{"compound": "ordered Ga0.5Sc0.5N", "space_group": "P3m1", "method": "PBEsol", "volume [Å³ per atom]": 10}
{"compound": "CaOsS3", "space_group": "I4/mcm", "method": "PBE", "volume [Å³ per atom]": 19}
{"compound": "Cr2 Mo1 N4 W1", "space_group": "P3m1", "system": "(0001) in-plane biaxial strain of -1%", "method": "PBE", "volume [Å³ per atom]": 9}
{"compound": "Br1 N1 Ni2", "space_group": "P-4m2", "method": "PBEsol", "volume [Å³ per atom]": 15}
{"compound": "Pt1 Se1 Te1", "space_group": "P3m1", "system": "under 3 GPa", "method": "PBE+D3(BJ)", "volume [Å³ per atom]": 21}
{"compound": "ordered Ga0.125Al0.875P", "space_group": "R3m", "system": "(11-20) in-plane biaxial strain of +1%", "method": "PBEsol", "volume [Å³ per atom]": 21}
{"compound": "Nb1 S5 Ta1", "space_group": "Cm", "method": "PBEsol", "volume [Å³ per atom]": 25}
{"compound": "ordered Ge0.25Si0.75", "space_group": "Pmm2", "system": "under 1 GPa", "method": "Tersoff (force field)", "volume [Å³ per atom]": 20}
{"compound": "Zn5S4Se", "space_group": "R3m", "system": "at 12 GPa", "method": "Stillinger-Weber (force field)", "volume [Å³ per atom]": 19}
{"compound": "CsRb2Fe2F7", "space_group": "I4/mmm", "method": "PBE+U", "volume [Å³ per atom]": 18}
{"compound": "MgSe2O5", "space_group": "C2/c", "system": "+2.4% uniaxial strain along [001]", "method": "PBEsol", "volume [Å³ per atom]": 13}
{"compound": "B2 CoAl", "space_group": "Pm-3m", "system": "at 6 GPa", "method": "MEAM (force field)", "volume [Å³ per atom]": 11}
{"compound": "SnHfO4", "space_group": "Cmmm", "method": "PET-OMat-S (machine-learned potential)", "volume [Å³ per atom]": 13}
{"compound": "ordered AlSb0.25P0.75", "space_group": "P-43m", "system": "under uniaxial strain of +2% in the [001] direction", "method": "r2SCAN", "volume [Å³ per atom]": 23}
{"compound": "tantalum metal", "space_group": "Im-3m", "method": "PBE", "volume [Å³ per atom]": 18, "experimental value": "volume = 18.06 Å³/atom (diffraction)"}
{"compound": "Ce1 Ni1 Sn1", "space_group": "P63/mmc", "system": "under 1.5 GPa", "method": "r2SCAN", "volume [Å³ per atom]": 22, "experimental value": "Ce1 Ni1 Sn1 (Pnma) at ambient pressure: volume = 21.77 Å³/atom (diffraction)"}
{"compound": "Cu2 F1 I1", "space_group": "P3m1", "method": "PBEsol", "volume [Å³ per atom]": 18}
{"compound": "FePt2Ni", "space_group": "P2/m", "method": "PBEsol", "volume [Å³ per atom]": 13}
{"compound": "Co12 P7 Ta2", "space_group": "P-6", "method": "SevenNet-0 (machine-learned potential)", "volume [Å³ per atom]": 11}
{"compound": "SrBeTiPb2", "space_group": "P4/nmm", "system": "+0.75% biaxial strain in the (001) plane", "method": "PET-OMat-S (machine-learned potential)", "volume [Å³ per atom]": 25}
{"compound": "yttrium nickelate", "space_group": "Pnma", "method": "PBE+U", "volume [Å³ per atom]": 11}
{"compound": "Fe2 Sb1 Te1", "space_group": "P-6m2", "method": "PBEsol", "volume [Å³ per atom]": 17}
{"compound": "Cd1 O3 Zn2", "space_group": "P3m1", "system": "(0001) in-plane biaxial strain of +2%", "method": "MACE-MPA-0 (machine-learned potential)", "volume [Å³ per atom]": 14}
{"compound": "C2 Sc1 Ta1", "space_group": "R-3m", "system": "(0001) in-plane biaxial strain of +0.8%", "method": "PBE", "volume [Å³ per atom]": 12}